ZrTiMo₂Si₄ (Pmm2, #25), uniaxial strain ε = +1% along [001]
functional: PBE
mean atomic volume: 15.9 Å³ per atom

wurtzite indium mononitride, -2.4% biaxial strain parallel to (112̄0)
functional: PBEsol
remark: without LO-TO splitting
highest Γ-point phonon frequency: 574 cm-1
measured: InN (F-43m): highest zone-centre phonon = 457 cm⁻¹ (film, Raman scattering)